DFT results

Compound, Space group, Theory, Result, lab value
Y2MgTe4, "Fd-3m, #227", r2SCAN meta-GGA, calculated direct gap E_g^dir 1.06 eV, -
Bi2B9S9, "P2/m, #10", HSE06 hybrid DFT, calculated direct gap E_g^dir 0.17 eV, -
NiScAlS4, "P2/c, #13", HSE06+D3, calculated direct gap E_g^dir 2.24 eV; density ρ 3.58 g/cm³, -
Y3NiO6, "P-1, #2", r²SCAN+U, calculated direct gap E_g^dir 1.68 eV, -
Sn3O4, "P21/c, #14", HSE06 hybrid DFT, calculated direct gap E_g^dir 2.76 eV; calculated SOC-corrected band gap 2.48 eV, "Sn3O4 (P21/c): band gap = 2.61 eV (nanostructure, diffuse reflectance)"
CoInTeO5, P21/m, r²SCAN+U+rVV10, calculated direct gap E_g^dir 2.08 eV, -
α-Li3AlF6, -, r²SCAN0, calculated direct gap E_g^dir 12.22 eV; density ρ 2.93 g/cm³; decomposition energy (negative if stable) -20 meV/atom, -
HfO(C2O4), "Pnna, #52", r²SCAN+rVV10, calculated direct gap E_g^dir 3.20 eV, -
Be4CN4, "P-43m, #215", HSE06 hybrid DFT, calculated direct gap E_g^dir 3.90 eV, -
AlF3, "P6322, #182", r2SCAN meta-GGA, calculated direct gap E_g^dir 9.18 eV, AlF3 (R-3c): band gap = 11.0 eV (approximate value)
β-MnO2, "P42/mnm, #136", r2SCAN meta-GGA, calculated direct gap E_g^dir 1.07 eV, band gap = 0.26 eV (powder)
RbBaLuSeO6, "F-43m, #216", HSE06 hybrid DFT, calculated direct gap E_g^dir 3.47 eV, -